First-principles data

According to a Pourbaix diagram (r2SCAN, with tabulated energies of ions and oxides), B6Fe2Lu (space group Immm) (pH: 7) has a thermodynamic driving force for aqueous decomposition at pH 7 and a potential of 1.23 V of 5.97 eV atom⁻¹, an atomic fraction lost to dissolution or gas evolution at pH 7 and 1.23 V (excluding O and H) of 78 % and a volume of O-bearing solid corrosion products normalized to the volume of material consumed (pH 7, 1.23 V) of 0.6.
At the DFT (PBE) level, Ta2Ru3RhB4 (space group P1) shows a ΔEf of -0.52 eV atom⁻¹.
According to DFT (r2SCAN), CsF4Lu (space group Cmcm) has an electronic part of the relative permittivity (εel) of 2.07, a frequency of the lowest Γ-point optical mode of 45 cm-1 and a top of the phonon spectrum at Γ with the LO–TO correction applied of 536 cm-1.
At the r2SCAN+rVV10, from the Fermi surface level, LaTh3C8 (space group C2) shows an average Drude plasma frequency of 4.73 eV.